With non-SCC DFTB+LJ (tight binding), we obtain for MoS2 in R-3m (remark: doubtful: it includes the strain energy of another functional's geometry) an energy relative to the R3m phase of 380.0 meV/atom.

Calculations on PdNi₃Ge₄ in Pm, no. 6 with optB86b-vdW (remark: doubtful: it includes the strain energy of another functional's geometry) yield a heat of formation of -0.34 eV/atom.

With PBEsol, we obtain for MgZnTe₂ in P3m1, no. 156 (biaxially strained by +4.5% in the (112̄0) plane, cell otherwise fixed) (remark: without LO-TO splitting) a maximum zone-center phonon frequency (no LO-TO splitting) of 228 cm-1.

Calculations on Ni4In7Sb in R3m (on the lattice of Au4In7Sb) with PBE yield a density of states N(E) averaged over approximately E_F ± 0.4 eV of 0.616 states/eV per atom.

Calculations on Cs₂PbSe₃ in C2/m, no. 12 with HSE06@PBE yield a calculated energy gap of 1.70 eV.

Calculations on Sc₅Al₃N₈ in P3m1, no. 156 with r2SCAN yield a D_calc of 3.559 g/cc, an average nearest-neighbor distance of 2.043 Å, a cell length a of 3.611 Å and a unit-cell edge length c of 17.26 Å.

With r2SCAN, we obtain for TiSi2-type TiGe₂ a heat of formation of -0.40 eV/atom.

With PBEsol, we obtain for SnSiGe₂ in Fmm2, no. 42 ((001)-plane biaxial strain: +1%) a density of states N(E) averaged over approximately E_F ± 0.2 eV of 0.067 states/eV per atom, a strain energy per atom of 1.567 meV/atom and an average in-plane stress (tensile positive) of 0.992 GPa.

Experimentally, unstrained GaS (layered hexagonal, P63/mmc) has a highest zone-centre phonon of 359 cm⁻¹ (Raman spectroscopy). Calculations on hexagonal GaS (+0.75% [11̄00] uniaxial strain) with PBE+D3(BJ) (remark: without LO-TO splitting) yield a maximum zone-center phonon frequency (no LO-TO splitting) of 358 cm-1.

With PET-MAD-S 1.6 (machine-learned potential), we obtain for ScTaInC in P6̄m2, no. 187 (P6̄m2 atomic arrangement with 0% mixed pairs) a heat of formation of -0.58 eV/atom.

With PET-OMat-S (machine-learned potential), we obtain for IrCo₂Ni in P3m1, no. 156 (+1% [11̄00] uniaxial strain) a strain energy per atom of 1.140 meV/atom and a uniaxial stress (tension positive) of 2.993 GPa.

With MACE-MPA-0 (machine-learned potential), we obtain for AlBSb2 in R3m an atomic volume of 23.9 Å³ per atom.

Calculations on LiCr₂InF₈ in I422, no. 97 with MACE-MPA-0 (machine-learned potential) yield an atomic volume of 12.1 Å³ per atom.

With MACE-MPA-0 (machine-learned potential), we obtain for TiC in P6₃/mmc, no. 194 a total energy with respect to the NaCl-type structure of 249.0 meV/atom.

Measurements on GaP (F-43m) find a shear modulus of 56 GPa (polycrystal, 298 K), a Young's modulus of 142.9 GPa (zincblende, isotropic polycrystal average), a C11 of 141.2 GPa (zincblende, single crystal, 300 K, n-type, 1-8e16 cm-3), a C12 of 62.5 GPa (cubic, single crystal), a C44 of 70 GPa and a Poisson's ratio of 0.31 (single crystal). With PET-OMat-S+D3(BJ) (machine-learned potential), we obtain for 3C-GaP a Hill shear modulus of 51.21 GPa, a Young's modulus E in the Hill approximation of 127.2 GPa, a stiffness matrix element C11 of 129.0 GPa, a stiffness matrix element C12 of 58.59 GPa, a stiffness matrix element C44 of 65.81 GPa and a ν_VRH of 0.242.

Calculations on BaCaTi2O6 in R3m with PBEsol yield a heat of formation of -3.20 eV/atom.